Computed values

ScB<sub>4</sub>N<sub>5</sub> (space group R3m, no. 160) by PET-OMat-S (machine-learned potential) -> atomic volume 7.3 Å³/atom
AlCNi<sub>3</sub> (space group Pm-3m, no. 221), -1.5% biaxial strain in the (001) plane by PBE -> atomic volume 10.5 Å³/atom
chalcopyrite CdSnSb<sub>2</sub> by PET-OMat-S (machine-learned potential) -> elastic stiffness coefficient c<sub>44</sub> 18.62 GPa, ν<sub>H</sub> 0.354, polycrystalline P-wave velocity 3.161 km s⁻¹, transverse elastic wave velocity in the polycrystal 1.504 km s⁻¹, θ<sub>D</sub>^el 152.1 K
Ge<sub>4</sub>S<sub>3</sub>Se<sub>5</sub> (space group C2, no. 5), -2% biaxial strain in the (001) plane by LDA -> electron effective mass 0.42 mₑ
AgCuCoSn (space group F-43m, no. 216) by LDA (remark: doubtful: it includes the strain energy of another functional's geometry) -> enthalpy of formation 0.20 eV atom⁻¹
FeCo<sub>3</sub> (space group Pm-3m, no. 221) by PBE -> net magnetic moment μ 1.86 μ_B/atom
YScInN<sub>3</sub> (space group P3m1, no. 156), -1% uniaxial strain along [0001] by PBEsol -> lowest optical-branch frequency at the BZ center (negative for an imaginary mode) 108.2 cm-1, mean electronic dielectric constant ε<sub>∞</sub> 9.375, orientationally averaged refractive index in the long-wavelength limit 3.062, refractive index difference n<sub>e</sub> − n<sub>o</sub> -0.088
fluorite-type CoSi2 (space group Fm-3m), +2.4% uniaxial strain along [111] by LDA (remark: without LO-TO splitting) -> highest Γ-point phonon frequency 346 cm-1
CsCl-type AlIr by CHGNet 0.3.0 (machine-learned potential) -> atomic volume 13.7 Å³/atom
alpha′-Ag3In (space group Pm-3m) by PBEsol -> DOS near E<sub>F</sub> (about ±0.2 eV) 0.291 states/eV per atom
rocksalt silicon carbide by PET-MAD-S 1.6 (machine-learned potential) (remark: doubtful: it includes the strain energy of another functional's geometry) -> enthalpy of formation 0.46 eV atom⁻¹ [measured: SiC (phase not stated): formation enthalpy = -65.3 kJ/mol (298 K)]
manganese phosphorus trisulfide (space group C2/m, no. 12), -1.5% biaxial strain in the (001) plane by rev-vdW-DF2 -> atomic volume 19.5 Å³/atom
AgNbCl<sub>6</sub>, free-standing 2D crystal by PBE -> valence band maximum below the vacuum level 6.60 eV
B1-molybdenum mononitride (space group Fm-3m, no. 225) by PBE+D2 -> enthalpy of formation -0.17 eV atom⁻¹ [measured: MoN (phase not stated): formation enthalpy = -17 kcal/mol]
manganese(II) chloride (space group C2/m, no. 12), -2% biaxial strain in the (001) plane by LDA -> highest spin magnetic moment among all atomic sites 4.672 Bohr magnetons, E<sub>strained</sub> − E<sub>unstrained</sub> 4.446 meV atom⁻¹, average in-plane stress (tensile positive) -1.775 GPa
SnPtS4 (space group P2/m) by MACE-MPA-0+D3(BJ) (machine-learned potential) (remark: without LO-TO splitting) -> highest Γ-point phonon frequency 330 cm-1
CrSe2 (space group Pa-3) by rev-vdW-DF2 -> atomic volume 18.4 Å³/atom
TiO2-II (space group Pbcn), -0.5% biaxial strain in the (010) plane by PBEsol -> E<sub>strained</sub> − E<sub>unstrained</sub> 0.658 meV atom⁻¹, average in-plane stress (tensile positive) -1.797 GPa
YNbSe<sub>2</sub>Te<sub>2</sub> (space group P-6m2, no. 187) by PBE+D3(BJ) -> enthalpy of formation -0.78 eV atom⁻¹
NaPt<sub>3</sub>Al (space group P6/mmm, no. 191) by PW91 (remark: doubtful) -> DOS near E<sub>F</sub> (about ±0.2 eV) 0.328 states/eV per atom
SnBiSbTe<sub>4</sub>, free-standing 2D crystal, -1.5% biaxial strain in its plane by HSE06@PBE -> calculated minimum vertical band gap 1.065 eV
Ta<sub>4</sub>InTe<sub>4</sub>Se<sub>4</sub> (space group F-43m, no. 216) by LAK (remark: doubtful: it includes the strain energy of another functional's geometry) -> enthalpy of formation -0.58 eV atom⁻¹
beta-HfNBr (space group R-3m) by r2SCAN+rVV10 -> atomic volume 18.2 Å³/atom [measured: HfNBr (Pmmn): volume = 21.12 Å³/atom (diffraction)]
Na<sub>3</sub>LiZn<sub>2</sub>S<sub>4</sub> (space group Imm2, no. 44), +2.4% uniaxial strain along [100], other dimensions held by PBEsol (remark: doubtful) -> orientationally averaged effective hole mass (harmonic average) 0.577 mₑ
CdHg<sub>2</sub>Zn<sub>2</sub>Te<sub>5</sub> (space group Imm2, no. 44), +0.75% uniaxial strain along [100] by r2SCAN (remark: without LO-TO splitting) -> highest Γ-point phonon frequency 176 cm-1
2H-WSSe by PBEsol -> calculated minimum vertical band gap 1.714 eV [measured: WSSe (alloy, P63/mmc): optical gap = 1.77 eV (1 layer, micro-photoluminescence peak)]
WMo<sub>3</sub>S<sub>8</sub> (space group P-6m2, no. 187), -1% biaxial strain in the (0001) plane by PBE+D3(BJ) -> E<sub>strained</sub> − E<sub>unstrained</sub> 3.174 meV atom⁻¹, average in-plane stress (tensile positive) -2.982 GPa
ScPb2NbO6 (space group Pmm2), -4.5% biaxial strain in the (010) plane, other dimensions held by r2SCAN -> orientationally averaged effective hole mass (harmonic average) 0.477 mₑ
ZrTiNb<sub>2</sub>Si<sub>4</sub> (space group Pmm2, no. 25) by AM05 (remark: doubtful: it includes the strain energy of another functional's geometry) -> enthalpy of formation -0.54 eV atom⁻¹
Al<sub>3</sub>In (space group I4/mmm, no. 139), -1% biaxial strain in the (001) plane by PET-OMat-S (machine-learned potential) -> lowest optical-branch frequency at the BZ center (negative for an imaginary mode) 112.5 cm-1
SnGe (space group P6<sub>3</sub>/mmc, no. 194) by TPSS (remark: doubtful: it relaxed to a cell whose proportions differ from the given one's by over 8%) -> atomic volume 24.1 Å³/atom
Li<sub>2</sub>AgAl<sub>3</sub>O<sub>6</sub> (space group C2/m, no. 12) by SevenNet-l3i5 (machine-learned potential) -> lowest optical-branch frequency at the BZ center (negative for an imaginary mode) 38.02 cm-1